Q: What does MS-PBEl give for BaSrLi₂P₂ (P-3m1)?
A: The hole mass (harmonic mean over directions) is 0.356 m_e.

Q: What does r2SCAN give for Rb₃K₂LiBi₂ (R-3m)?
A: The bulk modulus is 12 GPa.

Q: What does r2SCAN give for BaSbH (P1) (-3% biaxial strain parallel to (010))?
A: The computed band gap is 0.55 eV.

Q: What does r2SCAN give for AgCu₆Ge (P-6m2)?
A: The density of states within about 0.2 eV of the Fermi level is 0.280 states/eV per atom.

Task: estimate the PBEsol result for Nb2AlC MAX phase (P63/mmc).
Answer: volume 14.3 Å³ per atom

Task: estimate the OFR2 result for Y₄PtTe₃ (Cmmm) (remark: doubtful: it includes the strain energy of another functional's geometry).
Answer: energy of formation -1.42 eV per atom

Experiment gives NbPt3 (P21/m) a volume of 15.35 Å³/atom (diffraction).
Q: What does SOGGA give for NbPt₃ (I4/mmm)?
A: The volume is 15.2 Å³ per atom.

Q: What does rVV10 give for CdLa₂MnO₆ (R-3)?
A: The net moment is 0.30 μB per atom.

Task: estimate the LDA result for In₄GeSb₂Te (I-42m).
Answer: energy of formation -0.10 eV per atom

Task: estimate the LDA result for PbHg₄S₅ (I4/mmm).
Answer: density of states within about 0.2 eV of the Fermi level 0.283 states/eV per atom

Q: What does HSE06+D3 give for LaFCl₂ (P6₃/mmc) (biaxially strained by +1.6% in the (0001) plane, cell otherwise fixed)?
A: The energy relative to the unstrained cell is 5.621 meV/atom and the mean in-plane stress, positive in tension is 2.367 GPa.

Q: What does HSE06 give for KBaHgSb (P4₂/mmc) (remark: doubtful)?
A: The extinction coefficient at 589 nm is 2.410.